First-principles data

| crystal | symmetry | system | theory | remark | result | lab value |
|---|---|---|---|---|---|---|
| Al2SeS | R3m | ε_biax = -1.2% in the (0001) plane | PBE+D4 | - | harmonic mean of the directional hole effective masses 0.490 m_0; strain-induced change in total energy 2.654 meV/atom; average in-plane stress (σ_xx + σ_yy)/2 (tensile > 0) -1.608 GPa | - |
| Ti2SrBaO6 | P4/mmm | uniaxial strain ∥ [100]: +1.2% | HSE | - | calculated direct band gap 3.278 eV | Ti2SrBaO6 (alloy, Pm-3m): smallest direct gap = 3.96 eV (film, optical transmittance) |
| C1b PtMnSb | - | - | WC | - | magnetization M 1.34 Bohr magnetons per atom | saturation moment per atom = 1.38 μB (C1b, 0 K, slowly cooled from 850 C, ordered) |
| BiHfBaNaO6 | F-43m | uniaxial strain ∥ [110]: -2.25% | GGA-PBE | - | strain-induced change in total energy 4.612 meV/atom; stress along the uniaxial loading direction (positive for tension) -4.419 GPa | - |
| NaCl | Fm-3m | cell parameters taken from NaBr | GGA-PBEsol | - | direction-averaged optical dielectric constant 2.421; isotropically averaged refractive index n(λ → ∞) 1.556; birefringence Δn (n_e − n_o) 0.000 | unstrained NaCl (NaCl structure, Fm-3m): electronic permittivity = 2.25 (square of refractive index); unstrained NaCl (phase not stated): refractive index = 1.544 (at 530 nm, 298 K, wavelength approximate) |
| In3AuNi2 | Cmmm | uniaxial strain ∥ [010]: -1% | GGA-PBE | - | density of states within about 0.2 eV of the Fermi energy 0.513 states/eV per atom; strain-induced change in total energy 0.572 meV/atom; stress along the uniaxial loading direction (positive for tension) -0.957 GPa | - |
| W4S7Se | P3m1 | +3.6% shear deformation between [1-100] and [0001] | GFN1-xTB (tight binding) | - | m_e* 0.60 m_0 | - |
| HfNF | F-43m | - | LDA | - | m_e* 1.04 m_0 | - |
| ZnCa2O3 | P-6m2 | - | optB86b-vdW | - | calculated direct band gap 1.716 eV | - |
| Sn2Ag2Ni3Pd | Pm | - | revPBE | - | average volume per atom 16.1 Å³ per atom | - |
| Ge3Si7 | Imm2 | - | GFN1-xTB (tight binding) | - | lowest optical-branch frequency at the BZ center (negative for an imaginary mode) 74.40 cm-1 | - |
| BiNbLi2O6 | R-3 | - | GGA-PBEsol | - | m_e* 0.72 m_0 | - |
| rocksalt ZnO | Fm-3m | - | PET-OMat-S (machine-learned potential) | - | incompressibility 160 GPa | bulk modulus = 202.5 GPa (powder, 300 K, high-pressure X-ray diffraction) |
| CuNi3 | I4/mmm | uniaxial strain ∥ [110]: +1.5% | MEAM (force field) | - | strain-induced change in total energy 1.600 meV/atom; stress along the uniaxial loading direction (positive for tension) 2.982 GPa | - |
| KFe2As2 | I4/mmm | -0.5% uniaxial strain along [100] | GGA-PBEsol | - | cell length c 13.89 Å; crystal density 5.301 g/cm³; ⟨d_NN⟩ 2.512 Å; shortest bond length from K to its first coordination sphere 3.333 Å; distance from K to its farthest first-shell neighbor 3.939 Å; average strain perpendicular to the loading direction 0.206 % | unstrained KFe2As2 (ThCr2Si2 type, I4/mmm): a = 3.842, c = 13.861 Å (X-ray diffraction) |
| SnAl3 | Cmmm | - | WC | - | Debye temperature from elastic constants 183.8 K | - |
| wurtzite CdS | P6_3mc | - | GW (G0W0 from PBE) | - | calculated band gap 1.89 eV | band gap = 2.42 eV (wurtzite, at Γ) |
| Ba6SiGeO10 | I-42m | ε_biax = +0.5% in the (110) plane | r²SCAN | doubtful | m_e* 0.57 m_0 | - |
| CoCrBe2 | Fm-3m | - | r2SCAN+rVV10 | doubtful: it includes the strain energy of another functional's geometry | formation energy per atom -0.05 eV/atom | - |
| CoRh | P-6m2 | - | GGA-PBE | - | average volume per atom 12.8 Å³ per atom | - |
| Sc3BN4 | P3m1 | - | GGA-PBE | - | formation energy per atom -1.21 eV/atom | - |
| BiBr3 | P6_322 | ε_biax = -3% in the (0001) plane | LDA | - | m_e* 0.55 m_0 | - |
| NbTaC | P3m1 | P3m1 ordering, 50% unlike pairs | GGA-PBE | - | density of states within about 0.4 eV of the Fermi energy 0.361 states/eV per atom | - |
| InSbTe3 | - | 2D sheet, ε_biax = +3.2% in plane | GGA-PBE | - | calculated band gap 0.47 eV | - |